DFT results

mBEEF gives MoV3Si2 in Cmmm, #65 a calculated band gap of 0.00 eV.
HSE06 gives ordered Ti2BiSb2.5As0.5 in Amm2, #38 a volume of 21.2 Å³ per atom.
r2SCAN predicts that Y2Zr2ZnCd3 in I4mm has a formation energy of -0.24 eV per atom.
PBEsol gives CdBeSSe in Pmc2_1, #26 a lowest optical phonon at the zone centre (negative if imaginary) of 50.59 cm⁻¹, a mean electronic relative permittivity of 6.417 and a long-wavelength refractive index (mean over directions) of 2.533.
PBEsol predicts that In2OTe2 in I4_1md, #109 has a highest zone-centre vibration of the computed cell of 653.1 cm⁻¹.
In the lab, unstrained NiSi (Pnma) shows a volume of 12.10 Å³/atom (diffraction). HSE06 gives MnP-type NiSi (+4.5% (001) biaxial strain) a volume of 12.3 Å³ per atom.
vdW-DF2 gives AcMgSiBr in R-3m, #166 a volume of 32.5 Å³ per atom.
HSE06 predicts that Bi2Ag2O2SSe in P4mm, #99 has a calculated smallest direct gap of 1.583 eV.
PBEsol predicts that CoN in F-43m, #216 (P = 12 GPa) has a volume of 8.9 Å³ per atom.
PBEsol predicts that NiW in Pmma, #51 has a density of states within about 0.2 eV of the Fermi level of 0.814 states/eV per atom and a mean Fermi velocity of 3.512 10⁵ m/s.
HSE06 gives HfSiGe2O8 in P2/m, #10 a calculated band gap of 3.69 eV.
PBEsol predicts that KSrHgSb in F-43m (remark: doubtful) has a mean electronic relative permittivity of 19.07, a mean lattice thermal conductivity at 300 K of 0.612 W/(m K), a mean lattice thermal conductivity at 300 K with a single isotope of each element of 0.614 W/(m K) and a long-wavelength refractive index (mean over directions) of 4.367.
HSE06 predicts that Al5Ni2IrRu2 in P4mm, #99 (-1.5% [100] uniaxial strain) has a density of states within about 0.2 eV of the Fermi level of 0.268 states/eV per atom.
SevenNet-l3i5 (machine-learned potential) gives ilmenite-type MnZnO3 a volume of 10.3 Å³ per atom.
PBEsol gives Ag2BaBr8 in I422, #97 (+2% [110] uniaxial strain) an energy relative to the unstrained cell of 0.891 meV/atom and a uniaxial stress, positive in tension of 0.455 GPa.
HSE06 predicts that Cr3Si-type PtTa3 has a shear modulus (Hill average) of 116.4 GPa, a Young's modulus (Hill average) of 301.3 GPa, an elastic constant C11 of 480.7 GPa, an elastic constant C12 of 126.4 GPa, an elastic constant C44 of 87.30 GPa and a Poisson's ratio (Hill average) of 0.295.
LDA gives AlIn6N6Sb in R3m, #160 a density of states within about 0.4 eV of the Fermi level of 0.148 states/eV per atom.
r2SCAN+D3(BJ) gives InScK2O4 in P2/m, #10 a calculated smallest direct gap of 3.878 eV.
LC-ωPBE gives AlScYN3 in P3m1, #156 (+2.4% [1-100] uniaxial strain) a calculated band gap of 6.18 eV.
B3LYP gives KInO2 in R-3m (on the lattice of KLuO2) a lowest optical phonon at the zone centre (negative if imaginary) of 95.73 cm⁻¹.
r2SCAN predicts that SnCu4Co in F-43m, #216 (remark: not the ground state; doubtful) has a largest spin moment on one atom of 1.931 μB.
r2SCAN+SOC gives La6P4TeSe in C2/m a density of states within about 0.4 eV of the Fermi level of 0.336 states/eV per atom and an energy of mixing from La3P2Te and La3P2Se in the Immm structure of 2.240 meV/atom.
r2SCAN+D3(BJ) predicts that Be4Te3Se in Amm2 has a highest zone-centre vibration of the computed cell of 531.2 cm⁻¹ and an energy of mixing from BeSe and BeTe in the P42/mnm structure of 27.15 meV/atom.
MACE-MPA-0 (machine-learned potential) predicts that LuSc2AlO6 in R3 has a shear modulus (Hill average) of 85.51 GPa, a Young's modulus (Hill average) of 221.3 GPa, an elastic constant C11 of 312.5 GPa, an elastic constant C12 of 143.1 GPa, an elastic constant C13 of 108.6 GPa and an elastic constant C33 of 274.7 GPa.